Calculated properties

crystal & space group & system & theory & E$_{form}$ [eV per atom] & experiment \\
\hline
K$_7$Li$_8$Sb$_3$ & No. 164 & - & r2SCAN & -0.46 & - \\
alpha-LiNH2 & I-4 & - & r2SCAN+rVV10 & -0.59 & formation enthalpy = -179.5 kJ/mol (powder, 298.15 K, National Bureau of Standards selected thermochemical value) \\
CsBi(IO$_3$)$_4$ & No. 9 & - & r2SCAN+rVV10 & -0.70 & - \\
Ti$_2$O$_3$F & No. 123 & - & r2SCAN & -3.30 & - \\
SrCo$_2$Al$_9$ & No. 191 & - & r2SCAN & -0.40 & - \\
Ba4Mo5O15 & P4/m & - & r2SCAN & -2.57 & - \\
PbTiO$_3$ & No. 160 & - & HSE06 & -2.35 & PbTiO3 (P4mm): formation enthalpy = -1195 kJ/mol (298 K) \\
WNi4 & I4/m & - & r2SCAN & -0.06 & - \\
Li$_4$MnZr$_2$I$_{12}$ & No. 162 & - & r2SCAN+rVV10 & -1.09 & - \\
Li$_5$PtBi$_2$ & No. 115 & - & r2SCAN & -0.55 & - \\
Mg2Pt2B & P4/mbm & - & PBEsol & -0.46 & - \\
SrMnBr6 & R-3 & - & r2SCAN+U+rVV10 & -1.22 & - \\
Sr$_2$IrPb$_6$ & No. 225 & - & r2SCAN & -0.25 & - \\
Li$_6$TlPo & No. 166 & - & r2SCAN & -0.48 & - \\
CuAl2AsSe2 & I-4m2 & - & HSE06 & -0.73 & - \\
B2 C2 Er1 & P4/mbm & - & r2SCAN & -0.55 & - \\
MgHfN2 & I41/amd & - & HSE06 & -1.54 & - \\
Sb$_5$Te$_4$ & No. 12 & nonmagnetic calculation & r2SCAN & -0.06 & - \\
Rh$_2$Si$_3$Te$_3$ & No. 148 & - & r2SCAN+rVV10 & -0.42 & - \\
Rb$_6$Zn$_2$Te$_7$ & No. 65 & - & r2SCAN+rVV10 & -0.91 & - \\
LuAgSe$_2$ & No. 109 & - & r2SCAN+rVV10 & -1.32 & - \\
ThZnSbP & No. 156 & - & HSE06 & -0.76 & - \\
AgAlS$_2$ & No. 72 & - & r2SCAN+D4 & -0.87 & - \\
CsRb$_2$LuF$_6$ & No. 14 & - & r2SCAN & -3.54 & - \\